Computed values

| crystal | space group | system | method | remark | result | lab value |
|---|---|---|---|---|---|---|
| HgMnSSe | P3m1 | - | DFT (PBE) | not the ground state; doubtful | density of states within about 0.2 eV of the Fermi energy 0.050 states/eV per atom; spin polarization ratio near the Fermi energy 48.31 % | - |
| niobium aluminum phosphide (NbAlP2) | P3m1 | 12 GPa | DFT (PBEsol) | - | atomic volume 16.3 Å3/atom | - |
| ZnTe | F-43m | +1% biaxial strain in the (001) plane, other dimensions held | DFT (PBEsol) | - | strain energy 1.425 meV atom⁻¹; average of the two in-plane principal stresses (tension taken as positive) 1.081 GPa | - |
| CrSBr | Pmmn | alternating spin-up and spin-down (010) planes | DFT-LDA | - | total magnetic moment per atom 0.00 μB/atom | CrSBr (orthorhombic layered van der Waals, Pmmn): saturation moment per atom = 0.9167 μB (single crystal, in a saturating field, magnetization) |
| barium titanium tantalum oxide (Ba2TiTaO6) | P4/mmm | - | PET-OMat-S (machine-learned potential) | - | atomic volume 13.7 Å3/atom | - |
| rock-salt MgO | - | +2% equibiaxial strain in (001) | DFT (PBEsol) | - | ρ 3.489 g/cm^3; average nearest-neighbor distance 2.080 Å; d_min(O–first shell) 2.080 Å; distance from O to its farthest first-shell neighbor 2.147 Å; ε⊥ (normal to the (001) plane) -1.160 % | unstrained MgO (periclase, cubic, Fm-3m): density = 3.6 g/cm³ |
| Zn2PbGeO6 | R3 | - | DFT (PBE) | - | atomic volume 11.4 Å3/atom | - |
| SnPbGa2P2As2 | Cm | - | PET-MAD-S 1.6 (machine-learned potential) | - | frequency of the lowest Γ-point optical mode (negative values denote imaginary frequencies) 17.57 cm-1 | - |